DFT results

## orthorhombic BaAs2InS4 (I222, No. 23)
HSE06 hybrid DFT results
enthalpy of formation: -0.65 eV per atom

## K2InH5 (P4/mmm)
N12 results
atomic volume: 17.6 A^3/atom

## orthorhombic TiRu2PtAl2 (Cmmm, No. 65)
optPBE-vdW results
enthalpy of formation: -0.87 eV per atom

## monoclinic InGa2AlSb4 (C2/m, No. 12)
DFT (PBEsol) results
θD from elastic constants: 186.1 K

## orthorhombic Ba2PtCu (Amm2, No. 38)
HSE06 hybrid DFT results
average DOS within approximately ±0.2 eV of the Fermi level: 0.564 states/eV per atom
mean Fermi velocity ⟨vF⟩: 4.810 10⁵ m/s

## monoclinic In3YSb2Te6 (Cm, No. 8)
HSE06 hybrid DFT results
remark: without LO-TO splitting
top zone-centre optical mode: 168 cm⁻¹

## tetragonal Cd2SnGeP4 (I-4, No. 82)
HSE06 hybrid DFT results
calculated direct band gap: 1.407 eV

## orthorhombic Ni2InSn (Cmcm, No. 63)
DFT-LDA results
calculated energy band gap: 0.00 eV

## tetragonal LiAg4Br5 (I4/m, No. 87)
HSE06 hybrid DFT results
electron effective mass m*: 0.24 mₑ

## cubic HfNbAl4 (F-43m, No. 216)
r2SCAN meta-GGA results
atomic volume: 16.4 A^3/atom

## trigonal KCaBiI6 (P312, No. 149)
DFT (PBEsol) results
minimum optical phonon frequency ω_min at the Γ point (imaginary modes negative): 13.16 cm⁻¹
relative permittivity εr (electronic contribution, averaged over directions): 4.250
long-wavelength refractive index n∞ averaged over polarisation directions: 2.061
linear birefringence (e-ray index minus o-ray index): -0.130

## CuAl2SeTe3 (P1)
MACE-MPA-0 (machine-learned potential) results
minimum optical phonon frequency ω_min at the Γ point (imaginary modes negative): 54.64 cm⁻¹

## rhombohedral Zn4Hg3S6Se (R3m, No. 160), P = 1 GPa
PET-OMat-S (machine-learned potential) results
atomic volume: 23.0 A^3/atom

## tetragonal Si3GeSn2 (I-4m2, No. 119)
DFT (PBEsol) results
elastic modulus C33: 109.0 GPa
elastic modulus C44: 52.13 GPa
polycrystalline Poisson's ratio ν (Hill average): 0.237
theoretical Vickers hardness (Hv, empirical model): 6.426 GPa
vL (polycrystal): 5.314 km/s
isotropic aggregate VS: 3.120 km/s

## rhombohedral Pb2SeBr2 (R-3m, No. 166)
DFT-LDA results
minimum optical phonon frequency ω_min at the Γ point (imaginary modes negative): 44.32 cm⁻¹

## monoclinic CuNbO3 (C2/m, No. 12)
r2SCAN+D3(BJ)-ATM results
remark: doubtful
relative permittivity εr (electronic contribution, averaged over directions): 5.856
long-wavelength refractive index n∞ averaged over polarisation directions: 2.420

## monoclinic BeCu2GeSe3S (Cm, No. 8)
r2SCAN meta-GGA results
crystal density: 5.095 g cm⁻³
mean distance to the closest neighbouring atom: 2.237 angstrom
cell parameter a: 7.458 angstrom
b: 7.538 angstrom
lattice parameter c: 6.674 angstrom
interaxial angle β in the conventional cell: 123.9 deg

## hexagonal Al4SiC4 (P63mc, No. 186), uniaxial strain ε = +1% along [1-100]
HSE06 hybrid DFT results
calculated energy band gap: 1.85 eV
lab value: unstrained Al4SiC4 (hexagonal wurtzite-type Al4SiC4, P63mc): band gap 2.5 eV (phase modulated spectroscopic ellipsometry)

## orthorhombic Ta2NiIrPt2Zn2 (C222, No. 21)
r2SCAN+rVV10 results
calculated energy band gap: 0.00 eV

## orthorhombic ScGaAlN3 (Imm2, No. 44), biaxially strained by -2% in the (001) plane
DFT (PBEsol) results
atomic volume: 9.4 A^3/atom

## monoclinic RhAl3 (C2/c, No. 15)
PET-OMAD-S (machine-learned potential) results
enthalpy of formation: -0.55 eV per atom

## δ-Ni2Al3 (P-3m1, No. 164)
SCAN results
average DOS within approximately ±0.2 eV of the Fermi level: 0.248 states/eV per atom

## monoclinic VSeCl (P21/m, No. 11)
rVV10 results
remark: doubtful: the run may have ended in a false, metastable or unconverged electronic or spin state
cell parameter a: 6.307 angstrom
b: 3.316 angstrom
lattice parameter c: 5.896 angstrom
crystal density: 4.460 g cm⁻³
mean distance to the closest neighbouring atom: 2.459 angstrom
mean nearest-neighbour (NN) distance of chlorine for a coordination number of 3: 2.543 angstrom

## tetragonal TaWGeSi3 (P4mm, No. 99)
r2SCAN+SOC results
average DOS within approximately ±0.2 eV of the Fermi level: 0.208 states/eV per atom